Simulation summary

Sc2ZrFe (Cmcm) / PBEsol / atomic volume: 19.3 Å3/atom
CaCdVO3Te (P21) / r2SCAN / atomic volume: 18.4 Å3/atom
Zn3ScN3 (P63/mcm) / r2SCAN / atomic volume: 12.8 Å3/atom
ordered Ta0.5Nb0.5Os4 (P4/m) / r2SCAN / atomic volume: 14.8 Å3/atom
CuSi2 (P-3m1) / r2SCAN / atomic volume: 17.0 Å3/atom
Zr4N5 (C2/m) / r2SCAN / atomic volume: 13.2 Å3/atom
MgHg3O4 (P-1) / r²SCAN+rVV10 / atomic volume: 14.5 Å3/atom
MgZrAs2Se6 (P21/c) / r²SCAN+rVV10 / atomic volume: 25.4 Å3/atom
IrTeF7 (P1) / r²SCAN+rVV10 / atomic volume: 14.5 Å3/atom
NaBrO3 (R3c) / r2SCAN / atomic volume: 14.7 Å3/atom; vs experimental value: NaBrO3 (P213): volume 15.09 Å³/atom (diffraction)
Mn2CrSbS6 (Cm) / r²SCAN+U+rVV10 / atomic volume: 20.0 Å3/atom
BaCu2S2 (I4/mmm) / r2SCAN / atomic volume: 19.1 Å3/atom; vs experimental value: BaCu2S2 (Pnma): volume 19.67 Å³/atom (diffraction)
Zn2In2S5 (R3m) / optB86b-vdW / atomic volume: 22.1 Å3/atom; vs experimental value: volume 22.00 Å³/atom (diffraction)
Sr2MnZrO6 (Fm-3m) / r²SCAN+U / atomic volume: 12.4 Å3/atom
ZnSnSb2 (Pmma) / r²SCAN+rVV10 / atomic volume: 31.1 Å3/atom
Ir3Pt2P2 (Pmmn) / r²SCAN+rVV10 / atomic volume: 14.5 Å3/atom
Zr3O (P-31m) / r2SCAN / atomic volume: 18.1 Å3/atom; vs experimental value: Zr3O (R-3c): volume 17.83 Å³/atom (diffraction)
NaLiGaGe (P-3m1) / r2SCAN / atomic volume: 19.2 Å3/atom
Li2Ni5MnO8 (P42/mmc) / r²SCAN+U / atomic volume: 8.9 Å3/atom
Y3MoN5 (P-1) / r2SCAN / atomic volume: 14.9 Å3/atom
ordered Ta0.25Nb0.75Mn2Sn (Pm-3m) / r2SCAN / atomic volume: 16.5 Å3/atom
ZrAu2AsP (P21/m) / r²SCAN+rVV10 / atomic volume: 17.8 Å3/atom
Ag2ZnCoS3 (Pm) / r²SCAN+rVV10 / atomic volume: 17.5 Å3/atom
AgSc2O2(PO4) (P-1) / r²SCAN+rVV10 / atomic volume: 13.1 Å3/atom